Calculated properties

MACE-MPA-0 (machine-learned potential) run on titanium platinum nitride (Ti3PtN) (No. 221), in the unit cell of Cr3PtN (remark: without LO-TO splitting) finished: highest-frequency Γ mode without LO–TO splitting = 800 cm⁻¹
DFT-r2SCAN run on Sr2GeSe4 (Ama2), -1.5% biaxial strain in the (001) plane (remark: without LO-TO splitting) finished: highest-frequency Γ mode without LO–TO splitting = 287 cm⁻¹
DFT-PBEsol run on MoNb4CN4 (No. 156) (remark: without LO-TO splitting) finished: highest-frequency Γ mode without LO–TO splitting = 690 cm⁻¹
DFT-r2SCAN run on Ca3VO4 (P2/c) (remark: without LO-TO splitting) finished: highest-frequency Γ mode without LO–TO splitting = 507 cm⁻¹
DFT-HSE06 run on Mo2GaC MAX phase (P63/mmc), +2% biaxial strain in the (0001) plane, other dimensions held (remark: without LO-TO splitting) finished: highest-frequency Γ mode without LO–TO splitting = 601 cm⁻¹
PET-OMAD-S (machine-learned potential) run on aluminum diboride (No. 191) (remark: without LO-TO splitting) finished: highest-frequency Γ mode without LO–TO splitting = 938 cm⁻¹; vs observed: highest zone-centre phonon = 980 cm⁻¹ (hexagonal AlB2-type, Raman scattering)
DFT-PBEsol run on ordered Mg1.5Zn0.5SiO4 (No. 166) (remark: without LO-TO splitting) finished: highest-frequency Γ mode without LO–TO splitting = 808 cm⁻¹
DFT-HSE06 run on SrAuAs (P63/mmc) (remark: without LO-TO splitting) finished: highest-frequency Γ mode without LO–TO splitting = 152 cm⁻¹
DFT-PBEsol run on BaSrZn (P4/mmm) (remark: without LO-TO splitting) finished: highest-frequency Γ mode without LO–TO splitting = 113 cm⁻¹
PET-MAD-S 1.6 (machine-learned potential) run on Ta-Ru-In compound TaRu3In2 (No. 123) (remark: without LO-TO splitting) finished: highest-frequency Γ mode without LO–TO splitting = 235 cm⁻¹
PET-OMat-S (machine-learned potential) run on A-type gadolinium oxide, -3.6% (10-10) biaxial strain, out-of-plane dimension fixed (remark: without LO-TO splitting) finished: highest-frequency Γ mode without LO–TO splitting = 504 cm⁻¹; vs observed: unstrained Gd2O3 (Ia-3): highest zone-centre phonon = 569 cm⁻¹ (powder, Raman)
rev-vdW-DF2 run on Hf-Mo-Pt compound Hf2Mo3Pt (No. 166) (remark: without LO-TO splitting) finished: highest-frequency Γ mode without LO–TO splitting = 305 cm⁻¹